Simulation summary

r2SCAN predicts that triclinic Li4MnVAs3O12 in P1 (remark: doubtful: two programs disagree under PBEsol) has a mean nearest-neighbor separation of 1.763 Å and a ⟨d_NN⟩ (As site, 4-fold coordination) of 1.692 Å. PBEsol predicts that cubic Au2Sn in Fm-3m has an average volume per atom of 22 Å^3/atom. r2SCAN gives Tl2SrZn2S4 in C2/m a lowest ω_opt(Γ) (< 0 if imaginary) of 18.53 cm^-1. r2SCAN+SOC predicts that ZnSnSb2 in I-42d (+1.5% uniaxial strain along [100]) has a strain energy per atom of 1.040 meV per atom and a σ_uniaxial (tensile > 0) of 0.722 GPa. HISS predicts that 1:2 ordered perovskite Ba3MgTa2O9 (at p = 9 GPa) (remark: doubtful) has a harmonic mean of the directional hole effective masses of 1.178 m0. HSE06 predicts that monoclinic SiO2 in Cc has an average volume per atom of 16 Å^3/atom. In experiments on it, the volume is 14.74 Å³/atom (diffraction). HSE06 predicts that trigonal SnHfMoS6 in P3m1 (at p = 4 GPa) has a theoretical band gap of 0.0 eV. MACE-MPA-0 (machine-learned potential) predicts that tetragonal LaCoSn in P4/nmm has an average volume per atom of 24 Å^3/atom.